Calculated properties

[DFT (r2SCAN)] CdAgNaGeSe4 (I-4, No. 82), uniaxially strained by +0.5% along [100]: theoretical minimum direct energy gap = 1.292 eV
[DD-PBE0+SOC] Ga4GeO4 (I-4, No. 82): theoretical minimum direct energy gap = 2.268 eV
[DSH] SiS2 (Pna21, No. 33): theoretical minimum direct energy gap = 4.996 eV
[DFT (r2SCAN)] CsRbO (F-43m, No. 216): theoretical minimum direct energy gap = 2.448 eV
[hybrid DFT (HSE06)] V2Mg2O7 (C2/m, No. 12), (100) in-plane biaxial strain of -1%: theoretical minimum direct energy gap = 4.293 eV
[DFT (r2SCAN)] BaSrY2Se6 (Cm): theoretical minimum direct energy gap = 2.493 eV
[GW (G0W0@r2SCAN)] AlGa2N3 (I-4m2, No. 119), P = 7.5 GPa: theoretical minimum direct energy gap = 4.340 eV [measured: AlGa2N3 (alloy, P63mc): band gap 4.09 eV (film, photoluminescence peak)]
[DD-r2SCANH] MgYScHfO6 (R3): theoretical minimum direct energy gap = 7.481 eV
[hybrid DFT (HSE06)] ZrMgO3 (R-3c, No. 167): theoretical minimum direct energy gap = 5.743 eV
[DFT (LDA)] VAu3Se4 (P-43m, No. 215), (110) in-plane biaxial strain of -0.75% (remark: doubtful: the gap is so narrow that the bands may be crossed or inverted): theoretical minimum direct energy gap = 0.561 eV
[DFT (r2SCAN)] Ba2MgTe2F2 (P-4m2): theoretical minimum direct energy gap = 2.837 eV
[r2SCAN0] GaAl2YN4 (Pm, No. 6): theoretical minimum direct energy gap = 4.924 eV
[B3LYP] Zn2Mg3O5 (I4/mmm, No. 139), shear strain of +1.8% between the [001] and [100] directions: theoretical minimum direct energy gap = 5.270 eV
[PBE0] Zn5HgS6 (P3m1, No. 156): theoretical minimum direct energy gap = 2.695 eV
[mBEEF] Mg4TeSe3 (Pm-3m, No. 221), (111) in-plane biaxial strain of -2%: theoretical minimum direct energy gap = 1.816 eV
[hybrid DFT (HSE06)] RbLaO2 (P63/mmc): theoretical minimum direct energy gap = 5.028 eV
[hybrid DFT (HSE06)] ScIn5N6 (P31m, No. 157): theoretical minimum direct energy gap = 1.656 eV, harmonic mean of the directional hole effective masses = 0.484 m₀
[MVS] Pb2HfSe4 (I4/mmm): theoretical minimum direct energy gap = 0.787 eV
[hybrid DFT (HSE06)] ZnSr2O3 (Immm, No. 71): theoretical minimum direct energy gap = 3.890 eV
[hybrid DFT (HSE06)] AlInO3 (R3c, No. 161): theoretical minimum direct energy gap = 4.123 eV
[HISS+SOC] CsPbBr3 (Cmcm), +1.2% biaxial strain in the (010) plane: theoretical minimum direct energy gap = 3.072 eV
[HSE06+D3(BJ)] C4Te6 (P21/c, No. 14): theoretical minimum direct energy gap = 0.963 eV
[r2SCAN50] BeO (I4/m, No. 87), (001) in-plane biaxial strain of +1.5%: theoretical minimum direct energy gap = 11.43 eV [measured: unstrained BeO (bromellite, P63mc): band gap 10.2 eV]
[QSGW] SnMgO3 (P21/m, No. 11), constrained to the MgGeO3 lattice: theoretical minimum direct energy gap = 4.959 eV
[SG4] RbFr2H3 (I4/mmm, No. 139), -3% (100) biaxial strain, out-of-plane dimension fixed: theoretical minimum direct energy gap = 1.870 eV
[optB88-vdW] B1 YN, uniaxially strained by -1.5% along [001]: theoretical minimum direct energy gap = 0.570 eV [measured: unstrained YN (Fm-3m): smallest direct gap 1.45 eV (powder, optical absorption edge)]
[DFT-PBEsol] In2SrO4 (Fd-3m, No. 227): theoretical minimum direct energy gap = 1.881 eV [measured: In2SrO4 (tunnel structure, Pnma): band gap 3.6 eV]
[OFR2] Ta2SrBa3O9 (P-3m1, No. 164): theoretical minimum direct energy gap = 3.610 eV
[hybrid DFT (HSE06)] AlScN2 (R-3m, No. 166), P = 16 GPa: theoretical minimum direct energy gap = 3.788 eV
[DFT (r2SCAN)] spinel Ga2CdO4: theoretical minimum direct energy gap = 2.455 eV [measured: band gap 3.5 eV (powder, diffuse reflectance)]
[TASK] InKRb2Br4 (P2/m, No. 10), uniaxially strained by +2% along [001]: theoretical minimum direct energy gap = 5.010 eV
[GW (G0W0@HSE06)] Ag4S3O3 (P1, No. 1), (100) in-plane biaxial strain of -1% (remark: doubtful): theoretical minimum direct energy gap = 1.055 eV